First-principles data

At the SevenNet-l3i5 (machine-learned potential) level, ordered Ta0.5Nb0.5C (space group Pmmn) shows an isotropic shear modulus μ (Hill approximation) of 161.7 GPa, a modulus of elasticity (Hill average) of 413.4 GPa, an isotropic Poisson ratio (VRH) of 0.279, a longitudinal wave speed cL in a polycrystal of 6.954 km/s, a polycrystalline transverse sound velocity of 3.852 km/s and a Debye temperature ΘD from the average sound velocity of 568.5 K.

Measurements on Sn6Mn6Mg (P6/mmm) find a = 5.524, c = 9.037 Å (single crystal, XRD). At the GGA-PBE level, Sn6Mn6Mg (space group P6/mmm) (spin polarisation off) shows a length of lattice vector a of 5.310 angstrom, a cell parameter along the c axis of 8.870 angstrom, a calculated density of 8.174 g/cm^3 and a mean nearest-neighbour (NN) spacing of 2.705 angstrom.

According to PET-OMat-S+D3(BJ) (machine-learned potential), HfSSe (space group P2/m) (-1% [001] uniaxial strain) has an E_strained − E_unstrained of 0.880 meV per atom and an axial stress under uniaxial loading (tensile positive) of -1.207 GPa.

At the r²SCAN level, WNi (space group P4/mmm) (with the lattice vectors of NiFe) shows an electronic density of states near the Fermi level (within about 0.2 eV) of 0.725 states/eV per atom, a mean magnitude of the group velocity on the Fermi surface of 5.088 10⁵ m/s and a highest spin magnetic moment among all atomic sites of 0.000 μB.

At the GGA-PBEsol level, ordered Mg0.5Zn0.5O (space group Fmm2) shows a static dielectric constant of 7.5.

When unstrained CdSe (P63mc) is measured, the shear modulus is 15.3 GPa and the Young's modulus is 42.17 GPa (polycrystal, 295 K, from pulse-echo speeds of sound). According to PET-OMAD-S+D3(BJ) (machine-learned potential), cadmium selenide (space group P3_221) (with the lattice vectors of HgSe) has an isotropic shear modulus μ (Hill approximation) of 17.10 GPa, a modulus of elasticity (Hill average) of 44.00 GPa, a C11 of 49.07 GPa, a C12 of 12.53 GPa, a C13 of 32.13 GPa and a C33 of 89.95 GPa.

At the r²SCAN level, Ti2CN (space group Cmmm) shows a largest N–ligand distance in the first coordination shell of 2.173 angstrom.

According to LDA (VWN), ordered InCl0.5I0.5 (space group Amm2) (biaxially strained by +2.4% in the (001) plane) has a directionally averaged hole effective mass (harmonic mean) of 0.358 mₑ.

According to r²SCAN, Cu3Ni (space group R-3m) (biaxially strained by +1% in the (0001) plane) has an electronic density of states near the Fermi level (within about 0.2 eV) of 0.514 states/eV per atom and a mean magnitude of the group velocity on the Fermi surface of 5.525 10⁵ m/s.

At the rev-vdW-DF2 level, antifluorite Rb2Te (space group Fm-3m) shows a compression modulus of 13 GPa.

At the GGA-PBE level, Ga2Cd2Co (space group I4_1/amd) shows a net spin moment of 0.00 Bohr magnetons per atom.

According to MACE-MPA-0 (machine-learned potential), Zn4Fe3 (space group C2/m) (remark: doubtful: it relaxed to a cell whose proportions differ from the given one's by over 8%) has an isotropic shear modulus μ (Hill approximation) of 43.78 GPa, a modulus of elasticity (Hill average) of 117.8 GPa, an isotropic Poisson ratio (VRH) of 0.346, a longitudinal wave speed cL in a polycrystal of 4.847 km/s, a polycrystalline transverse sound velocity of 2.355 km/s and a Debye temperature ΘD from the average sound velocity of 335.9 K.

At the GGA-PBE level, NbTaLiNaO6 (space group R3) shows a directionally averaged hole effective mass (harmonic mean) of 2.916 mₑ.

According to GGA-PBEsol, VB2 (space group P6/mmm) (on the lattice of NbB2) has a mean nearest-neighbour (NN) spacing of 2.000 angstrom and a mean distance between the vanadium site and the 12 closest atoms of 2.428 angstrom.

At the PET-OMAD-S (machine-learned potential) level, VNbTi2Si4 (space group Pmmm) shows a formation energy per atom of -0.50 eV/atom.

At the GGA-PBEsol level, titanium nitride (-0.75% [110] uniaxial strain) (remark: without LO-TO splitting) shows a highest-frequency Γ mode without LO–TO splitting of 543 cm⁻¹.

At the WC level, copper shows an electronic density of states near the Fermi level (within about 0.2 eV) of 0.309 states/eV per atom and a mean magnitude of the group velocity on the Fermi surface of 10.74 10⁵ m/s.

According to GLLB-SC, ZnMgSSe (space group P3m1) (biaxially strained by +2.4% in the (0001) plane) has an average electron effective mass of 0.18 mₑ.

At the MACE-MPA-0+D3(BJ) (machine-learned potential) level, Sn2InLiO6 (space group Pmm2) (biaxially strained by -1% in the (001) plane) shows a volume per atom of 13.8 A^3/atom.

At the CHGNet 0.3.0 (machine-learned potential) level, Nb2HfSr3O9 (space group P4/mmm) shows a compression modulus of 147 GPa.

According to r2SCAN+D3(BJ), ScInN2 (space group Pmn21) (+2.4% uniaxial strain along [001]) (remark: without LO-TO splitting) has a highest-frequency Γ mode without LO–TO splitting of 633 cm⁻¹.

According to PET-MAD-S 1.6 (machine-learned potential), AlGa3In2N6 (space group Cm) has a formation energy per atom of -0.60 eV/atom.

According to r²SCAN, SnTi2PbO6 (space group P4/mmm) has a formation energy per atom of -2.43 eV/atom.

According to PET-MAD-S 1.6 (machine-learned potential), SnPbAs2 (space group R3m) has a volume per atom of 35.1 A^3/atom.

According to GGA-PBEsol, Nb2CrMnP2 (space group Pmn21) has an electronic density of states near the Fermi level (within about 0.4 eV) of 0.742 states/eV per atom, a degree of spin polarisation around EF of -16.27 % and a highest spin magnetic moment among all atomic sites of 1.554 μB.

At the GGA-PBE level, a two-dimensional crystal of titanium disulfide shows an electron affinity (EA) of 5.85 eV.

At the WC level, copper(I) sulfide (space group Pn-3m) (remark: without LO-TO splitting) shows a highest-frequency Γ mode without LO–TO splitting of 458 cm⁻¹.

According to LDA+U, Li6CdO4 (space group P42/nmc) has an average electron effective mass of 0.53 mₑ.

At the mBJ level, Zr2CaSrO6 (space group P4/mmm) shows a theoretical band gap of 4.31 eV.

According to GLLB-SC, AlGa3PAs3 (space group Cm) (biaxially strained by +2.4% in the (010) plane) has a directionally averaged hole effective mass (harmonic mean) of 0.170 mₑ.

At the GGA-PBEsol level, ZnPtSc (space group Cmcm) shows a volume per atom of 16.7 A^3/atom.

At the r²SCAN level, La3Sc (space group Imm2) shows a length of lattice vector a of 3.725 angstrom, a unit cell dimension b of 11.76 angstrom, a cell parameter along the c axis of 6.278 angstrom, a calculated density of 5.575 g/cm^3, a mean nearest-neighbour (NN) spacing of 3.487 angstrom and a min. Sc–1NN distance of 3.466 angstrom.